Simulation summary

## CaMnZn2 in P4/nmm, (100)-oriented surface, 4.0 Å thick film
DFT (PBEsol) results
average nearest-neighbor distance: 2.670 Å
slab thickness d between the centres of the outermost atoms: 4.222 Å
closest atom–atom distance: 2.563 Å

## Cs2SnBrCl2I3 in Cm
r2SCAN meta-GGA results
remark: doubtful: it includes the strain energy of another functional's geometry
formation energy from the elements: -1.45 eV atom⁻¹

## Sc2Al in P63/mmc, (10-10)-oriented surface, 12.6 Å thick film
MACE-MPA-0 (machine-learned potential) results
surface energy γ: 1.41 J m-2

## Sr4Ti2NbSnO12 in I4/mmm
MACE-MPA-0 (machine-learned potential) results
formation energy from the elements: -2.97 eV atom⁻¹

## Pt5Au3 in I4/mmm, palladium replacing gold (Pd_Au) (next to 4 Au and 8 Pt), 1 in every 12 substituted
DFT (PBE) results
substitutional energy: -0.26 eV

## FeB-type TiSi in Pnma, neutral Ti interstitial, 32-atom cell
r2SCAN meta-GGA results
N(E) within ~0.4 eV of EF: 0.465 states/eV per atom

## PbSnO2 in P4mm, two-dimensional crystal, 2-layer-thick film
rev-vdW-DF2 results
remark: doubtful
calculated band-gap energy: 1.09 eV

## Ga3P2As in Imm2, (100)-oriented surface, 5.8 Å thick film
DFT (PBEsol) results
electron affinity: 5.00 eV

## TiCrO4 in Cmmm, (010)-oriented surface, 9.7 Å thick film
DFT (PBE) results
magnetic moment: 0.33 μ_B/atom

## MgCdZn2O4 in Pm
MACE-MPA-0+D3(BJ) (machine-learned potential) results
bulk modulus B: 116 GPa

## willemite-II Si3N4 in I-43d
DFT (PBE) results
atomic volume: 9.8 A^3/atom
experimental value: Si3N4 (P63/m): volume 10.40 Å³/atom (295 K, diffraction)

## HfNbN2 in Pmma
r²SCAN+SOC results
N(E) within ~0.4 eV of EF: 0.391 states/eV per atom

## CoCuGe2 in Pmn21, palladium replacing cobalt (Pd_Co), 12.5% Pd substitution
DFT (PBEsol) results
unit-cell parameter a: 3.515 Å
unit-cell edge length b: 5.352 Å
unit cell dimension c: 5.828 Å
doped-site bond distance d_avg, averaged over the 10 nearest neighbours: 2.645 Å
ΔV/V (per-atom volumes): 1.755 %

## ordered Sb2S1.5Te1.5, neutral sulfur antisite on the antimony site (S_Sb) (next to 2 S and 4 Te) in a sheet, 20-atom supercell
DFT (PBEsol) results
remark: doubtful
work function Φ: 5.96 eV

## GeTiO4 in Cmmm, (100)-oriented surface, 16.2 Å thick film
DFT (PBEsol) results
valence band maximum below the vacuum level: 7.52 eV

## Sr3HfTi2O9 in Cmmm, Ga substituting for Ti, 1 in 4
r2SCAN meta-GGA results
calculated maximum bandgap in the neighbourhood of the Fermi energy: 2.979 eV
calculated HOMO-LUMO gap: 0.000 eV